Computed values

According to evGW0@r²SCAN, Cs2AgBr [P4/mmm] has a theoretical minimum direct band gap of 3.103 eV.

At the evGW0@r²SCAN level, Cu2CdSiSeTe3 [Cm] (-3% uniaxial strain along [100]) shows a theoretical minimum direct band gap of 0.992 eV.

At the HSE12s level, NiMgGa [Amm2] shows an average volume per atom of 16 Å3/atom.

According to PBEsol+SOC, Fe3SnAl2 [P4/mmm] (on the lattice of Fe3GaAl2) has a N(E) within ~0.2 eV of E_F of 0.857 states/eV per atom, a largest local spin magnetic moment μ_spin of 0.640 Bohr magnetons and a maximum absolute local orbital moment of 0.042 Bohr magnetons.

At the HSE06 level, Pb2CdSSe2 [P-3m1] shows a theoretical electronic band gap of 1.1 eV.

At the rSCAN level, MgAgCu2 [I-4m2] shows an average volume per atom of 14 Å3/atom.

At the r2SCAN level, Mo3S4Se2 [P3m1] (on the lattice of Zr3S4Se2) shows a N(E) within ~0.2 eV of E_F of 0.623 states/eV per atom, a spin polarisation near the Fermi level of 99.99 % and a largest local spin magnetic moment μ_spin of 1.894 Bohr magnetons.

At the PET-OMat-S (machine-learned potential) level, PbCdSn2Se4 [C2/m] (-1.5% biaxial strain in the (010) plane) (remark: without LO-TO splitting) shows a highest optical phonon frequency at Γ of 146 cm^-1.

At the HSE06 level, As2S5 (arsenic(V) sulfide) [Fdd2] shows a theoretical electronic band gap of 3.0 eV. When As2S5 (amorphous) is measured, the optical gap is 2.2 eV (optical absorption edge).

According to r2SCAN, Sr2Ru4Si2AsP [Amm2] has an average volume per atom of 18 Å3/atom.

At the PBEsol level, TaV3 [Fm-3m] shows a N(E) within ~0.2 eV of E_F of 1.720 states/eV per atom, an avg. Fermi velocity v_F of 3.841 10⁵ m/s, a directionally averaged bare plasma frequency of 7.750 eV and an orientationally averaged ρλ figure of merit of 3.788 10⁻¹⁶ Ω m².

At the HISS level, Ti3S3Se2Te [R3] (remark: doubtful) shows a theoretical electronic band gap of 0.2 eV.

At the PBEsol+DMFT level, Hf2NbRh6Zn3 [Immm] shows a theoretical electronic band gap of 0.0 eV.

At the HSE06 level, V5Fe [Cmmm] shows a lowest ω_opt(Γ) (< 0 if imaginary) of 168.1 cm^-1.

At the r²SCAN+rVV10 level, LiNi2IO6 [R3] (remark: doubtful) shows a hole conductivity effective mass (directional harmonic mean) of 3.154 m₀.

At the r²SCAN+rVV10 level, 1T-tin(IV) selenide [P-3m1] (-1.5% biaxial strain in the (0001) plane) shows a theoretical minimum direct band gap of 1.427 eV. In experiments on unstrained SnSe2 (P-3m1), the smallest direct gap is 1.62 eV (optical measurement).

According to HSE06, InGeSb2 [R-3m] has an average volume per atom of 26 Å3/atom.

According to PBEsol on HSE06 bands with spin–orbit coupling, SrZn2N2 [P-3m1] has a directionally averaged electron mobility at 300 K of 835.8 cm²/(V s), an electron mobility perpendicular to the c axis at 300 K of 877.3 cm²/(V s), an electron mobility parallel to c at 300 K of 752.8 cm²/(V s), a μ_h (300 K, directional average) of 66.33 cm²/(V s), a hole mobility in the ab plane at 300 K of 81.19 cm²/(V s) and a μ_h,c (300 K) of 36.61 cm²/(V s).

According to LDA, Y2Rh4AlGa3 [Amm2] (remark: doubtful: it includes the strain energy of another functional's geometry) has an YRh2Ga2–YRh2Al2 mixing energy (I4/mmm endmembers as reference) of -5.616 meV per atom.

At the PBEsol level, LaYCu2 [Fm-3m] shows a lowest ω_opt(Γ) (< 0 if imaginary) of 67.97 cm^-1.

At the PBEsol level, HfTiN2 [Pmma] (remark: without LO-TO splitting) shows a highest optical phonon frequency at Γ of 732 cm^-1.

At the PET-MAD-S 1.6 (machine-learned potential) level, SrNa2SiS3Se [P1] (on the lattice of SrAg2SiS3Se) shows a lowest ω_opt(Γ) (< 0 if imaginary) of 14.02 cm^-1.

According to LDA, 4H-tin(IV) sulfide (+3.6% shear strain between [0001] and [1-100]) has a theoretical minimum direct band gap of 1.464 eV. As measured, unstrained SnS2 (P-3m1) has a smallest direct gap of 2.88 eV (optical measurement).

According to PBEsol, KLaO2 [R-3m] has a theoretical electronic band gap of 3.7 eV.